Task: estimate the MACE-MPA-0 (machine-learned potential) result for LaYAl2O6 in R32 (-1% axial strain in the [0001] direction).
Answer: average volume per atom 10.7 Å3/atom

Task: estimate the MACE-MPA-0 (machine-learned potential) result for Sr2SnZrO6 in I4/m.
Answer: average volume per atom 14.0 Å3/atom

Task: estimate the r2SCAN meta-GGA result for HfTi2TaSi8 in Pm (at 8 GPa).
Answer: average volume per atom 14.1 Å3/atom

In experiments on unstrained Cs2MnS2 (Ibam), the volume is 33.54 Å³/atom (diffraction).
Task: estimate the GGA-PBE result for Cs2MnS2 in Ibam (+2% axial strain in the [001] direction).
Answer: average volume per atom 34.3 Å3/atom

Q: What does GGA-PBEsol give for Co3NiSi4 in R3 (external pressure of 1.5 GPa)?
A: The average volume per atom is 10.6 Å3/atom.

Task: estimate the GFN1-xTB (tight binding) result for Bi3Te2Se in P3m1 ((0001) in-plane biaxial strain of -2.4%).
Answer: average volume per atom 29.1 Å3/atom

Task: estimate the GGA-PBEsol result for ordered Sn0.5Ge0.5 in R3m ((0001) in-plane biaxial strain of +1%).
Answer: average volume per atom 29.1 Å3/atom

Q: What does GGA-PBE give for ZnPb in Pmma?
A: The average volume per atom is 25.3 Å3/atom.

Task: estimate the SevenNet-l3i5 (machine-learned potential) result for Hf2W2AlC3 in P-3m1 (+1.5% biaxial strain in the (0001) plane).
Answer: average volume per atom 13.7 Å3/atom

Q: What does EAM (force field) give for TaW3Mo2 in Cm (-3% uniaxial strain along [010])?
A: The average volume per atom is 16.0 Å3/atom.

Task: estimate the PET-MAD-S 1.6 (machine-learned potential) result for W3Mo in R-3m (+2.4% biaxial strain in the (11-20) plane).
Answer: average volume per atom 16.3 Å3/atom

Q: What does MACE-MPA-0 (machine-learned potential) give for LaZrNO2 in Pmma?
A: The average volume per atom is 14.7 Å3/atom.

Q: What does PET-OMat-S+D3(BJ) (machine-learned potential) give for GaAl5As6 in Pmm2 ((001) in-plane biaxial strain of +1.5%)?
A: The average volume per atom is 23.1 Å3/atom.

Task: estimate the GGA-PBE result for ordered Ge0.25Si0.75O2 in P3.
Answer: average volume per atom 16.7 Å3/atom

Q: What does GGA-PBEsol give for Hf2Ti2TaN5 in Imm2?
A: The average volume per atom is 10.4 Å3/atom.

As measured, Rb2MnTe2 (Ibam) at ambient pressure has a volume of 39.08 Å³/atom (diffraction).
Q: What does PET-OMat-S (machine-learned potential) give for Rb2MnTe2 in Ibam (external pressure of 8 GPa)?
A: The average volume per atom is 31.3 Å3/atom.